{"formula": "BeZn3S4", "sg": "P-43m", "xc": "PBEsol", "calculated widest gap near the Fermi level [eV]": 2.771, "calculated gap between filled and empty levels [eV]": 2.771}
{"formula": "ordered In0.2Ga0.8N", "sg": "Cm", "xc": "LDA", "calculated widest gap near the Fermi level [eV]": 1.031, "calculated gap between filled and empty levels [eV]": 1.031, "experimental value": "In0.2Ga0.8N (alloy, P63mc): band gap 2.66 eV (film, 45 nm, band-edge photoluminescence peak)"}